Computed values

- CrB2 in R-3m: LDA mean atomic volume 7.5 A^3/atom; vs measured: CrB2 (P6/mmm): volume = 7.82 Å³/atom (diffraction)
- Mg4Pd2GaAl in P-6m2: r2SCAN+rVV10 density of states within about 0.2 eV of the Fermi energy 0.302 states/eV per atom